{"compound": "Ga1 In1 P1 Sb1 (11-20) surface", "space_group": "P3m1", "system": "6.3 Å thick film", "method": "GGA-PBE", "calculated smallest direct gap [eV]": 0.646}
{"compound": "Co1 Ni1 Si2 (100) surface", "space_group": "P21", "system": "8.9 Å thick film", "method": "GGA-PBE", "E_vac − E_F [eV]": 4.9}
{"compound": "Ni1 Pd1 (100) surface", "space_group": "C2/m", "system": "4.3 Å thick film", "method": "GGA-PBEsol", "density of states N(E) averaged over approximately E_F ± 0.2 eV [states/eV per atom]": 1.723, "electron spin polarization in an energy window around E_F [%]": -76.92, "max. atomic spin moment m_s [μB]": 0.892}
{"compound": "CaAg4Bi2", "space_group": "R-3m", "system": "(10-10) surface, 7.0 Å film", "method": "GGA-PBE", "E_vac − E_F [eV]": 3.9}
{"compound": "Al1 Cd1 In1 O4", "space_group": "R3m", "method": "TPSS", "harmonic mean of the directional hole effective masses [m_e]": 2.815}
{"compound": "Ni2Cu3", "space_group": "C2/m", "system": "(001) surface, 3.9 Å film", "method": "PET-OMat-S (machine-learned potential)", "surface formation energy [J/m^2]": 2.4}
{"compound": "α-quartz BeF2 (0001) surface", "system": "8.7 Å thick film", "method": "r²SCAN", "mean nearest-neighbour (NN) spacing [Å]": 1.499, "film thickness (nucleus to nucleus) [Å]": 7.780, "min. internuclear distance [Å]": 1.401}
{"compound": "La1 O8 Ta2 Y1", "space_group": "P2", "method": "GGA-PBEsol", "V/N [Å^3/atom]": 13}
{"compound": "ordered PbS0.5Se0.5", "space_group": "R-3m", "system": "neutral sulfur-on-selenium antisite, 28-atom supercell, referenced to the pure elements", "method": "r²SCAN", "remark": "doubtful: it includes the strain energy of another functional's geometry", "formation energy [eV]": 0.1}
{"compound": "AuO2", "space_group": "I41/amd", "system": "(001) surface, 11.8 Å film", "method": "PBE+D3(BJ)", "density of states N(E) averaged over approximately E_F ± 0.2 eV [states/eV per atom]": 0.806}
{"compound": "Cu2 O1 (111) surface", "space_group": "Pn-3m", "system": "9.8 Å thick film", "lab value": "ionisation energy 5.78 eV ((111) face, 90 K, 6 eV laser photoemission)", "method": "PBE+D3", "ionization potential (IP) [eV]": 4.9}
{"compound": "Mg2ZnO3", "space_group": "C2/m", "system": "(010) surface, 9.1 Å film", "method": "GGA-PBE", "calculated energy band gap [eV]": 1.5}
{"compound": "Al1 Ba1 Ge1", "space_group": "P-6m2", "system": "zinc substituting for aluminum, biaxially strained by +2.25% in the ordered crystal's own (0001) plane, 1 out of 8", "method": "WC", "remark": "doubtful: it includes the strain energy of another functional's geometry", "energy of substitution [eV]": -0.1}
{"compound": "Hg1 Se1 Te1 Zn1", "space_group": "R3m", "method": "revPBE", "remark": "doubtful: it includes the strain energy of another functional's geometry", "E_form [eV per atom]": -0.3}
{"compound": "ordered RuGe0.5Si0.5", "space_group": "P21", "method": "GGA-PBEsol", "V/N [Å^3/atom]": 14}
{"compound": "ilmenite CdSnO3", "space_group": "R-3", "system": "(11-20) surface, 8.2 Å film", "method": "GGA-PBEsol", "ionization potential (IP) [eV]": 6.9}